compound	symmetry	system	functional	remark	result	measured
Heusler MnNi2Al	-	-	PBEsol	-	net magnetic moment μ 1.0 μB per atom	-
tetragonal SrHfO3	I4/mcm, #140	+3% biaxial strain in the (001) plane	r²SCAN	-	lowest ω_opt(Γ) (< 0 if imaginary) -109.1 cm-1; ⟨ε∞⟩ 4.062; n_avg (long-wavelength limit, mean over directions) 2.015; double refraction (ne − no) 0.027	-
YGaSe3	R3m, #160	-	SCAN0	-	computed minimum vertical band gap 2.020 eV	-
BiInO3	R3c, #161	-	r²SCAN	-	average volume per atom 14 Å^3/atom	BiInO3 (Pna21): volume 13.99 Å³/atom (diffraction)
MnCo2Pd	P4mm, #99	at 3 GPa	r²SCAN	-	relative volume change -1.818 %	-
Hf3InB	Pm-3m, #221	-	r²SCAN+SOC	-	average volume per atom 19 Å^3/atom	-
Mg2HgZn5Te8	P3m1, #156	-	PBEsol	-	θD from the mean sound velocity 192.1 K	-
Ba2Lu2O5	P4/mmm, #123	+1.5% biaxial strain in the (001) plane	PBEsol	without LO-TO splitting	highest Γ-point phonon frequency 734 cm-1	-
Cu7Te	Fm-3m	on the lattice of Pd7Te	PBEsol	-	computed VBM–CBM gap 0.0 eV	-
TiCu2Zn	F-43m, #216	-	LAK	-	density of states within about 0.2 eV of the Fermi energy 0.424 states/eV per atom; Fermi velocity averaged over the Fermi surface 3.947 10⁵ m/s	-
ZrV5	P2/m	-	PBEsol+DMFT	-	largest lasting magnetic moment of any d shell in the paramagnetic regime 0.844 Bohr magnetons; largest unscreened (instantaneous) d-shell local moment 2.074 Bohr magnetons; quasiparticle mass renormalization 1.480	-
Mg2Cd2Zn2Te5S	C2, #5	-	r²SCAN	-	E_f -0.8 eV/atom	-
TaV2 Laves phase	Fd-3m, #227	-	PBEsol	-	λep 0.806; electron mean free path (EMFP) at 300 K 1.571 nm	-
Ag3TiF7	R3m, #160	+1% uniaxial strain along [11-20]	r²SCAN	-	static εr 9	-
Ru4Ni2Al3Ga3	I4/mmm, #139	-	OFR2	-	density of states within about 0.4 eV of the Fermi energy 0.576 states/eV per atom; mixing energy relative to Ru2NiAl3 and Ru2NiGa3 in the P4/mmm structure -0.037 meV/atom	-
Cs2AgPbF6	Fm-3m	-	r²SCAN	-	density of states within about 0.2 eV of the Fermi energy 0.154 states/eV per atom	-
K3Ta2NbO9	P-3m1, #164	-	MACE-MPA-0 (machine-learned potential)	-	lowest ω_opt(Γ) (< 0 if imaginary) -115.0 cm-1	-
TaPd2	Immm, #71	-	optPBE-vdW	without LO-TO splitting	highest Γ-point phonon frequency 197 cm-1	-
YRu2GeSi	I4mm, #107	+3% biaxial strain in the (001) plane	WC	doubtful: the average over energy may be far from the value at the Fermi level itself, and can even change the other way	density of states within about 0.2 eV of the Fermi energy 0.468 states/eV per atom	-
PdO2	P-3m1	on the lattice of NiO2	DD-r²SCANH	-	computed minimum vertical band gap 2.182 eV	-
black P	-	+3% shear strain between [100] and [001]	HSE06+D3(BJ)	-	lowest ω_opt(Γ) (< 0 if imaginary) 69.15 cm-1	-
CsAgAsCl6	C2, #5	-	WC	doubtful: the average over energy may be far from the value at the Fermi level itself, and can even change the other way	density of states within about 0.2 eV of the Fermi energy 0.578 states/eV per atom	-
Cs2PbClBr5	I4mm, #107	-	HSE06	-	average volume per atom 39 Å^3/atom	-
Zr3Ti3Ge2As	P-62m, #189	+2% biaxial strain in the (0001) plane, other dimensions held	HSE06	-	density of states within about 0.2 eV of the Fermi energy 0.276 states/eV per atom; energy relative to the unstrained structure 14.89 meV/atom; mean in-plane stress σ∥ (positive = tensile) 6.314 GPa	-
Si4Ge2SnC	Cm, #8	-	PET-OMat-S (machine-learned potential)	-	transverse wave speed cT in a polycrystalline solid 2.869 km s⁻¹; θD from the mean sound velocity 346.7 K	-
Mg2Sc2Ir4B	I4/mmm, #139	-	LDA	doubtful: it includes the strain energy of another functional's geometry	E_f -0.7 eV/atom	-
VB3	R-3m, #166	-	PET-OMat-S (machine-learned potential)	-	lowest ω_opt(Γ) (< 0 if imaginary) 328.9 cm-1	-
Cd2SSe	R3m, #160	-	AM05	-	computed VBM–CBM gap 0.7 eV	-
Co2FeSi	Fm-3m	-	PBEsol+SOC	-	computed VBM–CBM gap 0.0 eV	-
SrAg2Ga	R-3m	-	OFR2	-	computed VBM–CBM gap 0.0 eV	-
CaAu2P4	I4/mmm, #139	-	AM05	-	density of states within about 0.2 eV of the Fermi energy 0.354 states/eV per atom	-
LiCdPTe4	I-4, #82	-	r²SCAN	-	conduction-band effective mass 0.80 m0	-